compound & symmetry & case & experimental value & method & remark & result \\
\hline
In2ZnS4 & P-42m, tetragonal & - & In2ZnS4 (hexagonal, P63mc): band gap = 2.5 eV (powder, 300 K, UV-Vis diffuse reflectance) & DD-RSH-CAM & - & calculated energy band gap 2.92 eV \\
CuAl4 & R-3m & (10-11) surface, 9.7 Å film & - & HISS & - & work function 4.19 eV \\
GaCo3Sc2 & R-3m, rhombohedral & neutral oxygen interstitial, simulation box of 24 atoms & - & HSE & - & average DOS within approximately ±0.4 eV of the Fermi level 0.363 states/eV per atom; spin polarisation in the vicinity of the Fermi level 5.91 %; total spin magnetic moment of the cell 15.27 Bohr magnetons; maximum local spin moment 1.872 Bohr magnetons \\
Mo2NbTa2S10 & Cm, monoclinic & nanosheet, 1-layer-thick film & - & vdW-DF & - & average DOS within approximately ±0.2 eV of the Fermi level 0.440 states/eV per atom \\
ilmenite-type VCuO3 & R-3, rhombohedral & tellurium on the vanadium site, 1 out of 8 & - & DFT-LDA & - & calculated width of the largest electronic gap close to EF 0.366 eV; calculated HOMO-LUMO energy gap ΔEHL 0.000 eV \\
TiCu2Al & P63/mmc & - & - & DFT-LDA & doubtful: it includes the strain energy of another functional's geometry & E_form -0.30 eV atom⁻¹ \\
InAg2Au6(001) surface & C2/m, monoclinic & 8.2 Å thick layer & - & HISS & - & average DOS within approximately ±0.2 eV of the Fermi level 0.268 states/eV per atom \\
NiPd4Fe4(100) surface & I4/mmm, tetragonal & 8.0 Å thick layer & - & HSEsol & doubtful: it includes the strain energy of another functional's geometry & γ_surf 1.86 J/m^2 \\
TaCu2Al & P4mm & neutral Al vacancy, 32-atom cell & - & r²SCAN & - & average outward displacement of the defect's nearest neighbors -0.040 Å; largest atomic shift in the host crystal 0.100 Å \\
Mn2CoAl & F-43m & Pd substituting for Al, 1 in 8 & - & GGA-PBEsol & doubtful: the moment doesn't fit the electron count, so bands are partly filled on this k-mesh & calculated HOMO-LUMO energy gap ΔEHL 0.000 eV \\
ZnMg3Cd4O8 & P1, triclinic & - & - & r²SCAN & - & average distance d_avg from Mg to the 4 nearest atoms 1.974 Å \\
RuO2 & Pa-3, cubic & - & - & PBEsol+DMFT & - & largest paramagnetic-state d-shell local moment at long times 0.540 Bohr magnetons; largest instantaneous d-shell moment m_inst 1.678 Bohr magnetons \\
SrO3 & Aea2 & (100) surface, 11.7 Å film & - & sX-LDA & - & calculated energy band gap 4.47 eV \\
Pb3CdS2Se2 & R-3m & (11-20) surface, 8.3 Å film & - & r²SCAN & - & conduction band minimum below the vacuum level 3.28 eV \\
AgSe2O5 & P-1, triclinic & neutral copper interstitial, supercell size: 32 atoms, reference: pure elements & - & MACE-MPA-0+D3(BJ) (machine-learned potential) & doubtful: it relaxed to a cell whose proportions differ from the given one's by over 8% & formation energy -0.17 eV \\
PtSTe & Pm & Se substituting for S (site 3 of 4), 1 in 16 & - & optB88-vdW & doubtful: it includes the strain energy of another functional's geometry & energy of substitution 0.11 eV \\
TiTa2W4 & C2/m & (001) surface, 21.3 Å film & - & optPBE-vdW & doubtful: it includes the strain energy of another functional's geometry & γ_surf 3.41 J/m^2 \\
Mg4ScSe5 & I4/mmm & (001) surface, 13.7 Å film & - & GGA-PBEsol & - & average DOS within approximately ±0.2 eV of the Fermi level 0.273 states/eV per atom \\
PtPd2Au & C2/m & Ag substituting for Au, 1 in 9 & - & GGA-PBEsol & - & energy of substitution -0.05 eV \\
MnMg2Cl6 & C2/m, monoclinic & - & - & HISS & - & magnetization M 0.56 μB/atom \\
Co2Rh(001) surface & P4/nmm, tetragonal & 10.4 Å thick layer & - & r²SCAN & - & calculated energy band gap 0.00 eV \\
Ni2NbTiSi4 & P4mm, tetragonal & neutral missing niobium atom, simulation box of 32 atoms & - & HSE & - & average DOS within approximately ±0.4 eV of the Fermi level 0.458 states/eV per atom \\
ScAgCuIn & F-43m & - & - & AM05 & doubtful: it includes the strain energy of another functional's geometry & E_form -0.31 eV atom⁻¹ \\
CdPb2S3(100) surface & Imm2, orthorhombic & 4.2 Å thick layer & - & GGA-PBEsol & - & γ_surf 0.25 J/m^2 \\